Benchmark for KC4O3SF9 (P-1)

Volume
- lab: 13.14 Å³/atom (173 K, diffraction)
- calculated, r2SCAN+rVV10: 12.42 Å³/atom